DFT results

triclinic Na2Ba2UO2S4 in P-1, No. 2, biaxial ε_∥ = +3%, (001) plane by DFT-r2SCAN → mean atomic volume 24.2 A^3/atom [experiment: unstrained Na2Ba2UO2S4 (P-1): volume 22.92 Å³/atom (100 K, diffraction)]
tetragonal LiAgIn2Se4 in I-4, No. 82 by DFT-PBEsol → harmonic mean of the directional hole effective masses 0.377 m_0, VRH shear modulus G 13.63 GPa, polycrystalline Young's modulus (Hill) 36.83 GPa, elastic tensor component C11 51.19 GPa, elastic tensor component C12 35.12 GPa
trigonal ZrMo2O8 in P-3m1, No. 164, ε_[11-20] = -2%, uniaxial by r2SCAN+rVV10 (remark: doubtful) → harmonic mean of the directional hole effective masses 3.480 m_0
tetragonal Pd6NiAg in P4/mmm, No. 123, ε_[001] = +0.5%, uniaxial by EAM (force field) → mean atomic volume 14.6 A^3/atom
orthorhombic CO2 in Pbcn, No. 60, under 1.5 GPa pressure by HSE06+D3 → computed E_gap 8.44 eV
rhombohedral In2B2Al3As7 in R3m, No. 160, biaxial ε_∥ = -3%, (0001) plane by GFN1-xTB (tight binding) → mean atomic volume 19.6 A^3/atom
orthorhombic PbGe2SSe2 in Imm2, No. 44, under 2 GPa pressure by DFT-r2SCAN → maximum distance from S to its first-shell neighbors 2.856 Å, relative volume change -4.948 %
trigonal CoIn4Cu5 in P3m1, No. 156, in the CoAg4Cu5 lattice by DFT (LDA) → magnetization M 0.00 μB/atom
VTi5C6 in C2/m, -0.75% biaxial strain in the (100) plane by GFN1-xTB (tight binding) → mean atomic volume 9.4 A^3/atom
tetragonal Y2Ga2Ge2N in I4/mmm, No. 139 by TPSS → DOS within ~0.2 eV of E_F 0.387 states/eV per atom
tetragonal CaPt2GaPb in P4/nmm, No. 129, biaxial ε_∥ = -0.8%, (001) plane by DFT-PBEsol → mean atomic volume 20.5 A^3/atom
monoclinic ordered Rb2Te0.5S0.5Se2 in Cm, No. 8, +2.4% equibiaxial strain in (100), other strain components zero by DFT-HSE06 → computed E_g^dir 1.807 eV
Pb4Te2SSe in Cm by DFT-PBEsol → formation energy from the elements -0.32 eV/atom
orthorhombic CuAgAl2Te4 in Aem2, No. 39 by sX-LDA (remark: doubtful: it includes the strain energy of another functional's geometry) → E − E(I-4 ordering) 44.55 meV per atom
cubic Co2InGe in Fm-3m, No. 225 by r2SCAN+SOC → DOS within ~0.2 eV of E_F 0.379 states/eV per atom, maximum site-projected spin moment 0.936 μB, largest magnitude of the atomic orbital moment μ_L 0.035 μB
orthorhombic ordered Cd0.5Zn0.5Se0.5Te0.5 in Pmm2, No. 25 by DFT-PBEsol → electron effective mass 0.06 m_0
trigonal Fe3Co5Pd2 in P3m1, No. 156 by DFT-PBEsol → magnetization M 1.66 μB/atom
tetragonal La2Pd3CuGa4 in P-4m2, No. 115, ε_[100] = -0.8%, uniaxial by DFT-r2SCAN → length of lattice vector c 10.04 Å, ρ 8.073 g/cm³, nearest-neighbor distance averaged over all atoms 2.672 Å, shortest bond length from Cu to its first coordination sphere 2.504 Å, maximum distance from Cu to its first-shell neighbors 2.516 Å, mean lateral strain ε_lat 0.277 %
tetragonal Gd3ZrO in P-4m2, No. 115 by DFT-r2SCAN → magnetization M 0.00 μB/atom
monoclinic Rb2In2As2O in C2/m, No. 12 by revM11 → absorption edge at α = 10 μm⁻¹ 5.820 eV, reflectance (589 nm) 12.19 %, real refractive index (589 nm) 2.072, k at 589 nm 0.000, real refractive index (193 nm) 2.899, k at 193 nm 0.307
cubic RhPt3 in Pm-3m, No. 221, biaxial ε_∥ = +2.4%, (001) plane by HISS → mean atomic volume 14.7 A^3/atom
tetragonal BaCaCuZn4Ge3 in P-4m2, No. 115, biaxial ε_∥ = +3%, (001) plane by DFT-r2SCAN → strain along the (001) plane normal -2.987 %
tetragonal BaAu2AlSn in P4/nmm, No. 129, under 1 GPa pressure by DFT-PBEsol → mean atomic volume 23.5 A^3/atom
Hf3SSeTe4 in P3m1, +1.6% biaxial strain in the (0001) plane by r2SCAN+D3(BJ) → DOS within ~0.2 eV of E_F 0.112 states/eV per atom, E(ε) − E(0) 5.088 meV per atom, mean in-plane stress σ_∥ (positive = tensile) 1.830 GPa
orthorhombic ordered CdSn0.5Si0.5As2 in Ama2, No. 40 by DFT-PBEsol → E − E(I-4 ordering) 32.76 meV per atom
C9H7As3 in P-1, at 1 GPa by r2SCAN+D3(BJ) → maximum distance from H to its first-shell neighbors 1.089 Å, relative volume change -9.891 %
N in C2/c, at 4 GPa by HSE06+D3 → lattice parameter a 5.595 Å, lattice parameter b 3.573 Å, length of lattice vector c 6.354 Å, ρ 1.559 g/cm³, nearest-neighbor distance averaged over all atoms 1.101 Å, shortest bond length from N to its first coordination sphere 1.101 Å [experiment: N2 (solid) at ambient pressure: density 1.026 g/cm³ (solid nitrogen, cryogenic)]
trigonal Ta4V5 in P-3m1, No. 164 by DFT-r2SCAN → bulk modulus B_0 194 GPa
SnZnSSe in P3m1, +3% biaxial strain in the (0001) plane by r2SCAN+rVV10 → harmonic mean of the directional hole effective masses 0.402 m_0, mean in-plane stress σ_∥ (positive = tensile) 3.117 GPa
rhombohedral Ru2Ge3 in R-3c, No. 167, biaxial ε_∥ = +0.5%, (10-10) plane by DFT-HSE06 → mean atomic volume 16.8 A^3/atom [experiment: unstrained Ru2Ge3 (Pbcn): volume 15.11 Å³/atom (diffraction)]
monoclinic Lu6P2SbAs3 in Cm, No. 8 by DFT-r2SCAN → DOS within ~0.4 eV of E_F 0.117 states/eV per atom
trigonal V5TaSiC3 in P3m1, No. 156 by PET-OMat-S (machine-learned potential) → mean atomic volume 12.1 A^3/atom